{"compound": "SnPb4S2Te3", "space_group": "I4mm, no. 107", "method": "DFT-PBEsol", "volume [Å³ per atom]": 30.0}
{"compound": "Li3TaO4 (lithium orthotantalate)", "space_group": "Pmn2_1, no. 31", "system": "at a pressure of 5 GPa", "method": "DFT-PBEsol", "volume [Å³ per atom]": 10.0, "experimental value": "Li3TaO4 (C2/c) at ambient pressure: volume = 9.43 Å³/atom (293 K, diffraction)"}
{"compound": "C4H6N4O3Se2", "space_group": "P-1", "method": "SevenNet-l3i5+D3(BJ) (machine-learned potential)", "volume [Å³ per atom]": 11.7}
{"compound": "Hf2Sn", "space_group": "I4/mmm, no. 139", "system": "(001) in-plane biaxial strain of -1.5%", "method": "DFT-HSE06", "volume [Å³ per atom]": 21.4}
{"compound": "MnP-type molybdenum monoarsenide", "system": "(001) in-plane biaxial strain of -2%", "method": "CHGNet 0.3.0 (machine-learned potential)", "volume [Å³ per atom]": 16.3}
{"compound": "Cs3NaNb4O12", "space_group": "Im-3m, no. 229", "method": "DFT-HSE06", "volume [Å³ per atom]": 13.4}
{"compound": "CuNiPt6", "space_group": "I4/mmm, no. 139", "method": "MACE-MPA-0 (machine-learned potential)", "volume [Å³ per atom]": 14.7}
{"compound": "Bi3S4", "space_group": "R-3m, no. 166", "system": "(0001) in-plane biaxial strain of -0.8%", "method": "r²SCAN+D3(BJ)", "volume [Å³ per atom]": 26.0}
{"compound": "Pb3Be4S3Te4", "space_group": "R3m", "method": "DFT-PBEsol", "volume [Å³ per atom]": 25.2}
{"compound": "YCuO3", "space_group": "R-3c, no. 167", "system": "(0001) in-plane biaxial strain of +1.6%", "method": "DFT-r2SCAN", "volume [Å³ per atom]": 10.8}
{"compound": "CuZnO2", "space_group": "P3m1, no. 156", "method": "DFT-r2SCAN", "volume [Å³ per atom]": 11.6}
{"compound": "1T-TiTe2", "space_group": "P-3m1", "system": "+1% uniaxial strain along [11-20]", "method": "rVV10", "volume [Å³ per atom]": 28.1, "experimental value": "unstrained TiTe2 (P-3m1): volume = 26.76 Å³/atom (diffraction)"}